Relaxed structures from a DFT study of Ir on Zr's site in ZrO2 (P21/c)

They can include metastable forms and reference structures, such as a clean host or a free molecule. Learned potentials proposed many of the starting structures, and made any amorphous part.

A periodic cell (IrO48Zr23, charge +3, atomic moments summing to 1.9 μB), relaxed in r2SCAN with forces of up to 0.23 eV/Å left:
72
Lattice="6.0144 -5.2253 -5.2696 6.0144 5.2253 -5.2696 3.4302 0 10.5104" pbc="T T T"
O 8.578 0.924 -7.109
Zr 10.208 -0.272 -6.768
Zr 7.391 2.401 -6.397
O 9.019 -1.764 -5.993
O 10.921 1.283 -5.455
O 11.372 -1.295 -5.16
O 6.244 -1.198 -5.179
O 6.295 4.261 -4.997
O 8.125 1.726 -4.466
O 7.903 -3.731 -4.39
Zr 9.873 2.757 -4.212
Zr 9.856 -2.405 -4.14
Zr 12.086 0.204 -3.79
Zr 6.92 0.224 -3.744
O 8.6 -0.963 -3.433
O 5.456 -4.002 -2.895
O 10.484 1.298 -2.803
O 5.361 1.37 -2.739
O 10.991 -1.373 -2.561
O 5.798 -1.376 -2.544
O 5.922 3.917 -2.497
O 12.799 0.897 -1.892
O 7.672 -4.408 -1.808
O 2.518 0.907 -1.811
O 7.688 0.857 -1.823
Zr 9.425 -0.222 -1.557
Zr 14.554 -0.122 -1.564
Zr 4.238 -0.197 -1.54
Zr 6.485 -2.77 -1.122
Zr 6.526 2.358 -1.078
O 8.229 -1.759 -0.842
O 3.052 -1.689 -0.764
O 8.224 3.5 -0.809
O 4.902 1.26 -0.1
O 10.069 1.275 -0.146
O 5.419 -1.288 0.089
O 10.563 -1.262 0.078
O 7.251 -3.501 0.761
O 7.258 1.71 0.809
O 12.425 1.703 0.754
Zr 8.978 -2.391 1.066
Zr 8.984 2.829 1.117
Zr 6.037 0.204 1.512
Zr 11.217 0.219 1.483
O 7.759 -0.902 1.823
Ir 0.983 0.1 1.773
O 7.786 4.351 1.794
O 2.542 -0.938 1.855
O 12.928 -0.929 1.871
O 9.653 -3.886 2.419
O 4.429 1.303 2.507
O 9.666 1.333 2.483
O 4.905 -1.363 2.717
O 10.103 -1.335 2.705
O 10.104 3.895 2.786
O 6.817 0.914 3.404
Zr 8.556 -0.165 3.707
Zr 3.48 -0.234 3.808
Zr 5.609 -2.851 4.139
Zr 10.701 -2.82 4.07
Zr 5.662 2.425 4.152
O 7.274 -1.625 4.457
O 7.425 3.528 4.461
O 9.029 -3.712 4.883
O 4.098 1.274 5.12
O 9.229 1.374 5.114
O 4.541 -1.275 5.392
O 6.423 1.742 6.054
Zr 8.131 -2.397 6.29
Zr 8.118 2.842 6.354
Zr 5.221 0.221 6.782
O 6.907 -0.899 7.084
